ZnAl2SiN4 in P-42m by HISS -> HISS-predicted energy gap 4.95 eV, computed smallest vertical gap relative to the band gap E_g, both from HISS 0.00 eV
B1 Cu1 S2 in No. 122 by HISS -> HISS-predicted energy gap 3.23 eV, computed smallest vertical gap relative to the band gap E_g, both from HISS 0.00 eV [measured: band gap = 3.61 eV (powder, UV-Vis diffuse reflectance)]
spinel zinc gallate in No. 227 by HISS -> HISS-predicted energy gap 5.47 eV, computed smallest vertical gap relative to the band gap E_g, both from HISS 0.23 eV
As1 Mg1 P1 Sn1 in No. 24 by HISS -> HISS-predicted energy gap 2.10 eV, computed smallest vertical gap relative to the band gap E_g, both from HISS 0.00 eV
Ga1 Ge1 N3 Zn1 in No. 4 by HISS -> HISS-predicted energy gap 4.02 eV [measured: Ga1 Ge1 N3 Zn1 (alloy, P63mc): band gap = 3.03 eV (diffuse reflectance)]
spinel magnesium gallate in No. 227 by HISS -> HISS-predicted energy gap 6.21 eV, computed smallest vertical gap relative to the band gap E_g, both from HISS 0.00 eV
As1 Cd1 I1 Zn1 in No. 33 by HISS -> HISS-predicted energy gap 2.25 eV, computed smallest vertical gap relative to the band gap E_g, both from HISS 0.00 eV
As1 Cd8 I4 P2 Sb1 in No. 5 by HISS -> HISS-predicted energy gap 2.11 eV, computed smallest vertical gap relative to the band gap E_g, both from HISS 0.00 eV